Simulation summary

[HSE06@PBE] Sr3CaO4 (Pm-3m): calculated band-gap energy = 5.11 eV
[DFT (PBEsol)] ordered In0.5Al0.5N (P3m1, no. 156), under biaxial strain of -1.2% in the (10-10) plane: bulk elastic modulus = 172 GPa
[DFT (PBE)] silver indium selenide (AgInSe2) (R-3m, no. 166): volume = 23.0 Å³/atom; vs measured: AgInSe2 (I-42d): volume = 27.27 Å³/atom (diffraction)
[DFT (PBEsol)] Ca3Sb2 (P-3m1) (remark: without LO-TO splitting): highest phonon wavenumber at q = 0 (without LO–TO splitting) = 188 cm^-1
[GW (G0W0@LDA)] rock-salt MgSe (Fm-3m): calculated band-gap energy = 2.71 eV; vs measured: MgSe (zincblende, F-43m): band gap = 4.0 eV
[PBEsol+D3(BJ)] frankdicksonite (BaF2), at 5 gigapascals: CBM effective mass = 0.48 m0
[DFT (PBEsol)] Ti-Ag-Al compound TiAg2Al (P4mm, no. 99): single-crystal elastic constant C13 = 105.8 GPa, single-crystal elastic constant C33 = 147.2 GPa, single-crystal elastic constant C44 = 70.27 GPa, Drude plasma energy ħω_p averaged over directions = 4.738 eV, ω_p (basal plane) = 4.851 eV, Drude ħω_p (c-axis component) = 4.503 eV
[DFT (PBEsol)] rubidium yttrium sulfide (RbYS2) (R-3m, no. 166), under biaxial strain of -0.8% in the (0001) plane: single-crystal elastic constant C33 = 87.29 GPa, single-crystal elastic constant C44 = 28.83 GPa, energy relative to the unstrained structure = 1.078 meV/atom, half-trace of the in-plane stress tensor (compression negative) = -0.807 GPa, VRH Poisson's ratio = 0.248, polycrystalline longitudinal elastic wave velocity v_l = 4.808 km s⁻¹
[GW (G0W0@PBE)] Y2O2S (P-3m1, no. 164), lattice parameters set to La2O2S values: calculated lowest direct bandgap = 4.024 eV
[PET-MAD-S 1.6 (machine-learned potential)] lanthanum gold germanide (LaAuGe) (P6_3mc, no. 186), under biaxial strain of -0.75% in the (0001) plane (remark: doubtful): energy relative to the unstrained structure = 1.406 meV/atom, half-trace of the in-plane stress tensor (compression negative) = -1.283 GPa
[PET-MAD-S 1.6 (machine-learned potential)] tungsten platinum germanide (WPtGe2) (Fm-3m, no. 225): enthalpy of formation = 0.21 eV/atom
[DFT (r2SCAN)] WMoCV (P3m1, no. 156): volume = 13.0 Å³/atom
[PET-OMAD-S (machine-learned potential)] rocksalt LiBr: volume = 19.8 Å³/atom; vs measured: volume = 20.81 Å³/atom (diffraction)
[PET-OMat-S (machine-learned potential)] delta′-NbN: volume = 10.9 Å³/atom; vs measured: volume = 10.55 Å³/atom (diffraction)
[PET-OMAD-S (machine-learned potential)] ScNi2 (Fd-3m) (remark: without LO-TO splitting): highest phonon wavenumber at q = 0 (without LO–TO splitting) = 338 cm^-1
[DFT (PBEsol)] Ti (Fm-3m): length of lattice vector a = 4.057 Å, density = 4.762 g/cm3, average nearest-neighbor distance = 2.869 Å; vs measured: Ti (fcc, Fm-3m): a = 4.116 Å (film, nanostructure, nanocrystalline, ECR plasma sputtered on NaCl, X-ray and electron diffraction); Ti (α, hexagonal, P63/mmc): density = 4.5 g/cm³
[PBE0@PBE] NaNbN2 (R-3m): calculated lowest direct bandgap = 3.183 eV
[DFT (PBEsol)] lithium fluoride (LiF), under biaxial strain of +1% in the (111) plane (remark: doubtful): CBM effective mass = 0.92 m0
[r2SCAN+D3(BJ)] TiNbCAs (P4/mmm, no. 123): bulk elastic modulus = 194 GPa
[PET-MAD-S 1.6 (machine-learned potential)] beryllium zinc sulfide (BeZnS2) (P3m1, no. 156): bulk elastic modulus = 83 GPa
[DFT (r2SCAN)] c-BN, (001) in-plane biaxial strain of +3%, no out-of-plane cell relaxation: energy relative to the unstrained structure = 30.44 meV/atom, half-trace of the in-plane stress tensor (compression negative) = 26.57 GPa
[DFT (PBEsol)] MgZn2S2Te (P3m1, no. 156) (remark: without LO-TO splitting): highest phonon wavenumber at q = 0 (without LO–TO splitting) = 340 cm^-1
[DFT-LDA] Nb-W-Mo compound NbWMo2 (Fm-3m, no. 225): volume = 15.5 Å³/atom
[PET-OMAD-S (machine-learned potential)] sodium iodide (NaI) (Fm-3m, no. 225), at 2 gigapascals: volume = 29.8 Å³/atom; vs measured: NaI (Fm-3m) at ambient pressure: volume = 33.90 Å³/atom (diffraction)